Simulation summary

GGA-PBEsol gives ordered Mg0.75Hg0.25S in Cmmm a lowest optical phonon frequency at Γ (imaginary shown as negative) of 40.90 cm^-1.

MACE-MPA-0 (machine-learned potential) gives lithium barium titanium oxide (Li2BaTiO4) in I-42m an enthalpy of formation of -2.8 eV/atom.

Measurements on unstrained Cu2ZnSnS4 (I-4) find a highest zone-centre phonon of 352 cm⁻¹ (single crystal, polarised Raman scattering). GGA-PBEsol predicts that copper zinc tin sulfide (Cu2ZnSnS4) in I-4 ((001) biaxial strain, ε∥ = +3.6%, ε⊥ = 0) (remark: without LO-TO splitting) has a highest-frequency Γ mode without LO–TO splitting of 304 cm^-1.

MACE-MPA-0 (machine-learned potential) predicts that ordered MnS0.25Se0.75 in Cm (remark: not the ground state; without LO-TO splitting) has a highest-frequency Γ mode without LO–TO splitting of 243 cm^-1.

r²SCAN gives D019 Mn3Ge a lowest optical phonon frequency at Γ (imaginary shown as negative) of 115.2 cm^-1.

MS1 gives LuPdSn in P-62m a DOS within ~0.2 eV of EF of 0.330 states/eV per atom.

GGA-PBEsol gives Ge3C in R3m a C13 of 52.99 GPa, a C33 of 224.8 GPa, a C44 of 53.30 GPa, a polycrystalline Poisson's ratio ν (Hill average) of 0.268, a calculated Vickers hardness (empirical relation) of 7.510 GPa and a polycrystalline P-wave velocity of 5.300 km/s.

GGA-PBEsol gives BaAgZn2 intermetallic in R-3m an elastic-constant Debye temperature TD of 174.2 K.

GGA-PBEsol gives SrCaCd4Se6 in C2 a V/N of 24 A^3/atom.

HSE predicts that NaZrPO5 in C2/c has a theoretical minimum direct energy gap of 5.907 eV.

HSE gives magnesium zinc indium selenide (MgZn2In2Se6) in P1 ((100) biaxial strain, ε = +2%) a V/N of 27 A^3/atom.

GGA-PBEsol gives cesium sodium cadmium selenide (CsNaCdSe2) in I-4m2 an average electron effective mass of 0.18 m_0.

Experimentally, unstrained ZrS3 (monoclinic ZrS3 type, P21/m) has a highest zone-centre phonon of 527 cm⁻¹ (Raman spectroscopy). GFN1-xTB (tight binding) predicts that zirconium sulfide (ZrS3) in P2_1/m ([010] axis strained by +3%, remaining dimensions unchanged) (remark: doubtful: it relaxed to a cell whose proportions differ from the given one's by over 8%; without LO-TO splitting) has a highest-frequency Γ mode without LO–TO splitting of 477 cm^-1.

OFR2 predicts that Ta4GeP3 in C2 has an enthalpy of formation of -0.7 eV/atom.

SevenNet-l3i5 (machine-learned potential) predicts that Ru2CuAl3 intermetallic in Cmmm (remark: without LO-TO splitting) has a highest-frequency Γ mode without LO–TO splitting of 330 cm^-1.

SevenNet-l3i5+D3(BJ) (machine-learned potential) predicts that In2RbKAs2O in Cm has a bulk elastic modulus of 24 GPa.